| crystal | symmetry | system | method | remark | result | measured |
|---|---|---|---|---|---|---|
| LuGa2Ge2 | I4/mmm | - | hybrid DFT (HSE06) | - | calculated bandgap 0.00 eV | - |
| TiSi3C4 | P3m1 | - | DFT-PBEsol | - | lowest optical phonon frequency at Γ (imaginary shown as negative) 106.3 cm^-1; one-third of the trace of the high-frequency dielectric tensor 10.22; direction-averaged lattice contribution to the thermal conductivity at 300 K 125.2 W m-1 K-1; κL perpendicular to c at 300 K 163.4 W m-1 K-1; c-axis component of the lattice thermal conductivity tensor at 300 K 48.88 W m-1 K-1; average κL at 300 K (isotopically pure) 140.8 W m-1 K-1 | - |
| LiYSSe | R3m | - | revPBE0 | - | calculated smallest direct gap 4.548 eV | - |
| Na2HfI6 | R-3 | - | r2SCAN+D3(BJ) | doubtful | electron effective mass 1.65 mₑ | - |
| PbSnSSe | P2/m | -0.8% biaxial strain in the (010) plane | HSEsol+SOC | - | calculated smallest direct gap 0.367 eV; strain energy 1.739 meV atom⁻¹; average in-plane stress (σxx + σyy)/2 (tensile > 0) -1.212 GPa | - |
| ordered CaSe0.25S0.5Te0.25 | Pmmm | - | hybrid DFT (HSE06) | - | calculated smallest direct gap 2.729 eV | - |
| AlCo2Ni | P4/mmm | - | optB88-vdW | - | average DOS within approximately ±0.4 eV of the Fermi level 1.223 states/eV per atom; spin polarization around the Fermi energy -54.78 %; largest local magnetic moment (spin contribution) 1.187 μB | - |
| KMg4PAs2 | P4/mmm | - | PET-MAD-S 1.6+D3(BJ) (machine-learned potential) | - | G_Hill 17.82 GPa; Young's modulus (Voigt–Reuss–Hill average) 44.87 GPa; single-crystal elastic constant C11 91.96 GPa; single-crystal elastic constant C12 12.98 GPa; single-crystal elastic constant C13 7.92 GPa; single-crystal elastic constant C33 50.34 GPa | - |
| Ca3Cu2Zn2P4 | P-3m1 | - | DFT (r2SCAN) | - | a 4.014 Å; lattice parameter c 14.68 Å; mass density 4.071 g/cm³; average nearest-neighbor distance ⟨dNN⟩ 2.532 Å | a = 4.034, c = 14.604 Å (diffraction) |
| VIr2Rh | P4/mmm | - | DFT (LDA) | - | average DOS within approximately ±0.4 eV of the Fermi level 0.692 states/eV per atom | - |
| ordered Cd0.6Hg0.4Se | I-4m2 | -2% uniaxial strain along [100] | DFT-PBEsol | - | lowest optical phonon frequency at Γ (imaginary shown as negative) 19.48 cm^-1 | - |
| ordered Si0.5Ge0.5 | P3m1 | - | DFT (r2SCAN) | - | calculated smallest direct gap 0.789 eV | - |